First-principles data

HSE06 gives TlCdSbBr6 (space group P312) a calculated width of the largest electronic gap close to EF of 3.224 eV and a calculated ε(lowest unoccupied) − ε(highest occupied) of 3.224 eV.
SOGGA gives the Mg-Ru-Zn compound Mg3RuZn8 (space group P3m1, no. 156) a near-Fermi-level density of states (DOS, window half-width ≈ 0.4 eV) of 0.247 states/eV per atom.
r2SCAN gives SnLaBiPbO6 (space group R3, no. 146) a hole effective mass (harmonic mean over directions) of 2.812 m_e.
r2SCAN predicts that rubidium zinc phosphide (RbZn4P3) (space group R-3m, no. 166) has a lattice constant a of 4.025 Å and a unit-cell parameter c of 35.26 Å.
r2SCAN predicts that a neutral molybdenum vacancy (Vac_Mo) (site 6 of 6) in Hf-V-Mo compound HfVMo14 (space group Cmmm, no. 65) (32-atom cell) has a near-Fermi-level density of states (DOS, window half-width ≈ 0.4 eV) of 0.611 states/eV per atom.
rVV10 predicts that a 2D sheet of palladium fluoride (PdF4) (space group Cmce, no. 64) (1 layer) has a cleavage energy Ecl of 0.32 J/m^2.
MACE-MPA-0 (machine-learned potential) gives the Ta-Pd-In-Ga compound TaPd9InGa (space group I4/mmm, no. 139) a Debye temperature from elastic constants of 321.6 K.
HSE06 gives the (100) surface of φ-AgIn2 (space group I4/mcm) (10.2 Å film) (remark: doubtful: it includes the strain energy of another functional's geometry) an E_surf of 0.66 J/m^2.
PBEsol predicts that the (100) facet of lanthanum platinum germanide (LaPt2Ge) (space group Cmcm, no. 63) (10.2 Å film) has a near-Fermi-level density of states (DOS, window half-width ≈ 0.2 eV) of 0.554 states/eV per atom.
RS-DDH+SOC predicts that K substituting for Bi (site 2 of 2) in BiTaO4 (space group P-1) (1 in 4) has a calculated ε(lowest unoccupied) − ε(highest occupied) of 1.873 eV.
r²SCAN+rVV10 predicts that a neutral tin vacancy (VSn) (site 1 of 2) in La-Co-Sn compound La9Co2Sn3 (space group P-3m1, no. 164) (28-atom cell, from the pure elements) has an E_f of 4.15 eV.
HSE06 predicts that a magnesium dopant on a calcium site (MgCa) in Ca-Zn compound CaZn (space group P63/mmc, no. 194) (25% Mg) has a near-Fermi-level density of states (DOS, window half-width ≈ 0.4 eV) of 0.523 states/eV per atom.
PBEsol+DMFT predicts that the (10-10) facet of silver chromium telluride (AgCrTe2) (space group R-3m, no. 166) (4.5 Å film) has a largest local d moment surviving at long times in the paramagnet of 4.612 μ_B and a largest equal-time local magnetic moment of any d shell of 4.658 μ_B.
PBEsol predicts that Rb2PdCl3I(110) surface (space group Amm2, no. 38) (6.2 Å film) has an electron affinity of 3.83 eV.
HSE06 predicts that a gallium dopant on a zinc site (GaZn) in strontium iridium zinc oxide (SrIrZnO5) (space group C2/c, no. 15) (1 in 4) (remark: doubtful: the cell isn't fully relaxed) has a ΔE_sub of -1.85 eV.
PBEsol gives a phosphorus dopant on an antimony site (PSb) in pyrochlore Ca2Sb2O7 (1 in 8) a ΔE_sub of -0.72 eV.
r2SCAN gives a neutral I vacancy in TiI2O7 (space group Cmc21) (40-atom cell) an average outward relaxation of the first-neighbor shell around the defect of -0.743 Å and a max. displacement of host atoms of 2.041 Å.
PBEsol gives rhodium manganese nickel selenide (RhMn2NiSe8) (space group C2/m, no. 12) (remark: not the ground state; doubtful: it includes the strain energy of another functional's geometry) an E_f of -0.38 eV per atom.
MACE-MPA-0 (machine-learned potential) predicts that the La-Pd-Sn compound LaPd4Sn6 (space group I-42m, no. 121) has a bulk modulus K of 71 GPa.
Experimentally, LuVO4 (I41/amd) has a volume of 12.80 Å³/atom (298 K, diffraction). r2SCAN gives scheelite-type LuVO4 (space group I41/a) a volume of 11.3 Å³/atom.
In experiments on HgSe (α, F-43m), the formation enthalpy is -57.011 kJ/mol (298 K). PET-OMat-S+D3(BJ) (machine-learned potential) predicts that mercury selenide (HgSe) (space group Pnma, no. 62) has an E_f of -0.13 eV per atom.
HISS+SOC predicts that a (001)-oriented film of zirconium sulfide (ZrS2) (about 13 Å thick, with Te for the outermost S) (remark: doubtful: the k-points may have missed a band edge, or a crossing of bands) has an electron affinity of 4.98 eV.
PBEsol predicts that WSTe(001) surface (space group F-43m, no. 216) (5.1 Å film) has a WF of 4.71 eV.
r2SCAN predicts that the (110) facet of W-Cr compound WCr8 (space group I4/mmm, no. 139) (6.1 Å film) has an E_surf of 3.65 J/m^2.
r2SCAN predicts that a palladium dopant on a silicon site (PdSi) in yttrium silicide (YSi2) (space group P6/mmm, no. 191) (1 in 16) has a near-Fermi-level density of states (DOS, window half-width ≈ 0.4 eV) of 0.407 states/eV per atom.
r2SCAN predicts that a neutral titanium vacancy (VTi) (site 1 of 2) in Ti-Ir-Rh compound Ti2Ir3Rh3 (space group P-6m2, no. 187) (24-atom cell) has a near-Fermi-level density of states (DOS, window half-width ≈ 0.4 eV) of 0.759 states/eV per atom.
optB88-vdW predicts that an iridium dopant on a nickel site (IrNi) in Fe-Pt-Ni compound FePt2Ni (space group P4/mmm, no. 123) (1 in 8) (remark: doubtful: it includes the strain energy of another functional's geometry) has a ΔE_sub of 0.50 eV.
r2SCAN predicts that the (001) facet of Pd-Ag-Sn compound Pd3Ag2Sn (space group P2/m, no. 10) (13.9 Å film) has a mean nearest-neighbor separation of 2.752 Å, a height difference between the highest and lowest nuclei in the film of 12.13 Å and a minimum distance between any two atoms of 2.709 Å.
PBEsol gives SrTlO2Br (space group P21/m, no. 11) a lowest zone-center optical phonon frequency (negative if imaginary) of 50.85 cm^-1, an average ε∞ of 3.805 and an isotropically averaged refractive index n(λ → ∞) of 1.951.
BEEF-vdW gives the (100) facet of Cu-Ga-Al compound CuGaAl (space group P4/nmm, no. 129) (22.4 Å film) a near-Fermi-level density of states (DOS, window half-width ≈ 0.2 eV) of 0.353 states/eV per atom.
HSE06 gives In2Ga4As3Sb3(10-10) surface (space group P31m, no. 157) (19.1 Å film) a calculated minimum direct band gap of 0.868 eV.
r2SCAN gives a calcium dopant on a magnesium site (CaMg) in Mg-Y-Sn compound MgYSn2 (space group P4/mmm, no. 123) (1 in 8) a ΔE_sub of -0.50 eV.